Calculated properties

[derived from a search for surface states (r²SCAN)] lutetium tin oxide Lu₄Sn₃O₁₂ (space group P1̄, No. 2) (remark: may differ on a face or cut of like energy): share of the crystal's semilocal gap that the face keeps = 88 %
[DFT-r2SCAN] Nb₇Ge₂C₆ (space group R3̄m, No. 166): bulk modulus = 240 GPa
[r²SCAN+rVV10] BaLa₄As₄S (space group I4/mmm, No. 139): shear modulus = 40 GPa, Young's modulus = 100 GPa
[r²SCAN+rVV10] LaYbAsTe (space group P4/mmm): magnetic moment = 0.00 μB/atom
[DFT-r2SCAN] calcium tin arsenide Ca₄SnAs₄ (space group P2₁2₁2₁, No. 19): formation energy = -1.13 eV/atom
[DFT-r2SCAN] lanthanum cerium nitride La₆Ce₃N₁₀ (space group R3̄m, No. 166): formation energy = -1.54 eV/atom
[DFT-r2SCAN] Ca-Sc-Mg-Sn compound CaScMg₇Sn (space group P4/nmm, No. 129): magnetic moment = 0.10 μB/atom
[DFT-HSE06] germanium arsenide (space group C2/c, No. 15): computed band gap = 1.82 eV [measured: GeAs (monoclinic layered, C2/m): band gap = 0.8 eV (single crystal, 77 K, scanning tunnelling spectroscopy)]